DFT results

Within HSE06@PBE, a nanosheet of Sb2SeTe2 (under an in-plane biaxial strain of +2%) is found to have a computed band gap of 1.03 eV. CaPbTi2O6 in P4mm was studied in GLLB-SC, where its computed band gap equals 3.62 eV. As4S3Te3 in C2/m (same cell size and shape as Sb4S3Te3) was studied in optB88-vdW, where its computed band gap equals 0.00 eV. La4Y2O9 in R3 (-0.5% biaxial strain in the (0001) plane) was studied in PBEsol, where its computed band gap equals 3.96 eV. Within GW (G₀W₀@LDA), SiGeO4 in Cmmm is found to have a computed band gap of 5.49 eV. Within HSE03, Cd4PTe2Br in Pmm2 (uniaxial strain ∥ [100]: +2.4%, transverse dimensions constant) is found to have a computed band gap of 0.90 eV. Within PBEsol, Pt2PdNiSi4 in Pm (-2.4% biaxial strain in the (100) plane) is found to have a computed band gap of 0.00 eV. Within HSE06@PBE, CsCdBr3 in P63/mmc is found to have a computed band gap of 3.96 eV. Measurements on it find an optical gap of 4.1 eV (experimental value quoted from earlier work).